Calculated properties

| Compound | Symmetry | Case | Theory | Result | lab value |
|---|---|---|---|---|---|
| HfSi2 | No. 191 | - | PET-MAD-S 1.6 (machine-learned potential) | energy difference ΔE with respect to the Cmcm phase 372.5 meV/atom | - |
| spinel Co3S4 | - | - | RPBE | cell volume per atom 14.9 Å^3/atom | volume = 14.84 Å³/atom (diffraction) |
| cubic CaTiO3 | Pm-3m | - | GLLB-SC | electron effective mass m* 0.72 m_0 | - |
| Zn3S2Se | No. 156 | under biaxial strain of +4.5% in the (0001) plane | PBE | cell volume per atom 22.7 Å^3/atom | - |
| Ge3C | No. 156 | - | MACE-MPA-0 (machine-learned potential) | lowest zone-centre optic mode frequency (negative when imaginary) 88.66 cm-1 | - |
| InAlO3 | R32 | - | LDA | arithmetic mean of the Voigt and Reuss shear moduli 95.65 GPa; E_VRH 250.0 GPa; elastic stiffness coefficient c11 379.4 GPa; elastic stiffness coefficient c12 182.4 GPa; elastic stiffness coefficient c13 132.7 GPa | - |
| ScInGa2O6 | No. 146 | -3.6% [1-100] uniaxial strain | PBEsol | electron effective mass m* 0.30 m_0 | - |
| Ga2Al2PAs3 | No. 8 | +2% strain along the [100] axis, no transverse cell relaxation | PBEsol | electron effective mass m* 0.08 m_0 | - |